Simulation summary

- cubic CsMnF3 (Pm-3m): PBEsol largest spin moment on one atom 4.161 μB; vs lab value: ordered moment 4.77 μB (for Mn, 10 K, neutron powder diffraction)
- orthorhombic CrTaO4 (Pmn21), spins alternating (001) planes: PBEsol largest spin moment on one atom 2.091 μB, energy relative to the ferromagnetic start -2.24 meV per Cr atom
- EuCdZnP2 (P3m1): PBEsol largest spin moment on one atom 6.555 μB
- Ca2Ni2Ge (Fdd2): PBE largest spin moment on one atom 0.000 μB
- rhombohedral Mn2Sb3V3O14 (R-3m): r2SCAN largest spin moment on one atom 4.490 μB
- triclinic H12CuSnN2O6 (P-1), -3% biaxial strain in the (100) plane: rev-vdW-DF2 largest spin moment on one atom 0.581 μB, energy relative to the unstrained cell 5.218 meV/atom, mean in-plane stress, positive in tension -3.336 GPa
- monoclinic Na4CuO3 (Cc): PBEsol largest spin moment on one atom 0.451 μB
- monoclinic Na2CuF4 (P21/c): PBE+U largest spin moment on one atom 0.823 μB
- Sr2HfFeO6 (Fm-3m), spins alternating (111) planes: PBE largest spin moment on one atom 1.574 μB, energy relative to the ferromagnetic start 49.57 meV per Fe atom
- orthorhombic BaCoSO (Cmcm), spins alternating (001) planes: PBEsol largest spin moment on one atom 1.902 μB, energy relative to the ferromagnetic start -78.91 meV per Co atom; vs lab value: BaCoSO (orthorhombic, BaZnSO type, Cmcm): ordered moment 2.75 μB (for Co, neutron powder diffraction)
- HfVTi2O8 (Cmmm): vdW-DF-C09 largest spin moment on one atom 0.828 μB
- CrVO4-type FeVO4, on the lattice of FePO4: r2SCAN largest spin moment on one atom 4.107 μB; vs lab value: unstrained FeVO4 (P-1): ordered moment 4.51 μB (for Fe, the largest of three sites, along the ellipse's major axis, at 2 K, by neutron diffraction)
- BaMn2Zn3 (Cmcm): PBE largest spin moment on one atom 3.370 μB
- Ta7Mn6Si8 (P2/m): PBE largest spin moment on one atom 1.820 μB
- monoclinic NbV3O8 (Cm), spins ferromagnetic: HSE06 largest spin moment on one atom 1.355 μB
- Hf2ZrVO8 (Cmmm), -1.2% biaxial strain in the (001) plane: r2SCAN largest spin moment on one atom 0.993 μB, energy relative to the unstrained cell 4.337 meV/atom, mean in-plane stress, positive in tension -4.661 GPa
- tetragonal Cs3Cu2FeF9 (P4/mmm): PBE+U largest spin moment on one atom 4.350 μB
- monoclinic MnV2O6 (C2/m), at 12 GPa: LDA largest spin moment on one atom 3.724 μB
- triclinic FeC2N2S2 (P-1), -1.6% biaxial strain in the (001) plane: rVV10 largest spin moment on one atom 1.535 μB, energy relative to the unstrained cell 2.921 meV/atom, mean in-plane stress, positive in tension -1.891 GPa; vs lab value: unstrained FeC2N2S2 (C2/m): ordered moment 4.95 μB (for Fe, 10 K, neutron powder diffraction)
- Ti3VO8 (C2/m): PBE largest spin moment on one atom 0.871 μB
- hexagonal KHg3NiF9 (P-6c2): r2SCAN largest spin moment on one atom 1.760 μB
- rhombohedral Sr3CrGaO6 (R-3c): PBE+U largest spin moment on one atom 2.900 μB
- V2Co21B6 (Fm-3m): PBE largest spin moment on one atom 1.600 μB
- MnBr2, freestanding sheet: HSE06 largest spin moment on one atom 4.574 μB